DFT results

Task: estimate the BLYP+D3 result for monoclinic Se2S (space group C2).
Answer: CBM effective mass 0.23 mₑ

Task: estimate the DFT-r2SCAN result for tetragonal Ti2Ag3 (space group I4/mmm).
Answer: ΔH_f 0.1 eV atom⁻¹

Q: What does DFT-PBEsol give for rhombohedral LuCo (space group R-3m)?
A: The magnetic moment is 0.3 μ_B/atom.

Task: estimate the HISS result for Na2Al2As3 (space group P21/c).
Answer: calculated bandgap energy 2.1 eV

Task: estimate the DFT-PBEsol result for tetragonal YZrPt2 (space group P4/mmm).
Answer: wavenumber of the lowest-lying optical phonon at the Brillouin zone centre (negative if imaginary) 64.79 1/cm

Q: What does PET-OMAD-S (machine-learned potential) give for tetragonal Zn3Lu4Ga (space group P4/mmm)?
A: The C44 is 51.52 GPa, the Hill-averaged Poisson ratio is 0.294, the longitudinal sound velocity v_l (polycrystalline) is 3.510 km s⁻¹, the polycrystalline transverse sound velocity is 1.895 km s⁻¹ and the Debye temperature Θ_D from the average sound velocity is 231.3 K.

Q: What does DFT-r2SCAN give for trigonal ytterbium oxysulfide (space group P-3m1) (under an applied pressure of 3 GPa)?
A: The volume is 15 Å^3/atom.

Task: estimate the optPBE-vdW result for Nb3B4 (space group Immm) (+2.4% uniaxial strain along [100]).
Answer: DOS within ~0.2 eV of E_F 0.299 states/eV per atom

Task: estimate the DFT-PBEsol result for rhombohedral RbNa2P (space group R3m) (lattice parameters set to CsNa2P values).
Answer: DOS within ~0.2 eV of E_F 0.220 states/eV per atom and avg. Fermi velocity v_F 1.347 10⁵ m/s

Task: estimate the DFT (LDA) result for tetragonal Cs2MoBr5I (space group I4mm) (lattice parameters set to Rb2MoBr5I values).
Answer: magnetic moment 0.2 μ_B/atom

Task: estimate the MS0 result for monoclinic In3S4 (space group C2/m).
Answer: volume 23 Å^3/atom
In experiments on In3S4 (Fd-3m), the volume is 22.02 Å³/atom (diffraction).

Q: What does MGGAC give for monoclinic SrMnCl4 (space group P2/m)?
A: The magnetic moment is 0.8 μ_B/atom.